Simulation summary

MACE-MPA-0 (machine-learned potential) run on Zn2AuAl (P4/mmm, tetragonal) finished: cell volume per atom = 16 A^3/atom
GGA-PBEsol run on SbGaO3 (Pm-3m) (remark: doubtful) finished: average high-frequency dielectric constant = 11.02, n_avg (long-wavelength limit, mean over directions) = 3.320
PBEsol0 run on Be4Zn2Se5Te (P3m1, trigonal) finished: computed direct gap Eg,dir = 3.475 eV
GGA-PBEsol run on Co4CuPt3 (Cm) finished: total magnetic moment per atom = 1.0 μB/atom
HSE06 hybrid DFT run on ScPd2Ga4 (R-3m, rhombohedral) finished: cell volume per atom = 17 A^3/atom
GGA-PBEsol run on Cr3NiP4 (P-1, triclinic) (remark: not the ground state) finished: total magnetic moment per atom = 0.2 μB/atom
TM run on BaZrN2 (R-3m, rhombohedral), +1.6% biaxial strain in the (10-10) plane finished: avg. Fermi velocity vF = 2.715 10⁵ m/s
GGA-PBEsol run on FeB-type MnB, +1.5% uniaxial strain along [010] finished: total magnetic moment per atom = 0.9 μB/atom; vs experimental value: unstrained MnB (Pnma): saturation moment per atom = 0.96 μB (0 K)
r2SCAN meta-GGA run on CsK3Cl8F4 (I4/mmm, tetragonal) finished: cell volume per atom = 26 A^3/atom
r2SCAN meta-GGA run on Ti5Co2 (C2/c, monoclinic), at 5 GPa (remark: doubtful: the cell's symmetry or starting geometry may have kept it from a lower structure) finished: cell volume per atom = 15 A^3/atom
r2SCAN meta-GGA run on Pt2Ni3Al5 (C2/m, monoclinic), +1.5% biaxial strain in the (001) plane finished: lattice constant a = 12.97 Å, cell parameter along the b axis = 4.185 Å, unit-cell parameter c = 5.104 Å, density ρ = 8.864 g/cm³, average nearest-neighbour interatomic distance = 2.498 Å, smallest first-neighbour distance of nickel = 2.462 Å
HSE06 hybrid DFT run on MnCoGe (P63/mmc), -2.25% uniaxial strain along [11-20], other dimensions held finished: electronic DOS in a window of about ±0.2 eV centered on the Fermi energy = 0.264 states/eV per atom, spin polarization near the Fermi level = -16.17 %, largest local magnetic moment (spin contribution) = 3.930 μB; vs experimental value: MnCoGe (hexagonal Ni2In-type, P63/mmc): ordered moment = 2.4 μB (for Mn, NMR)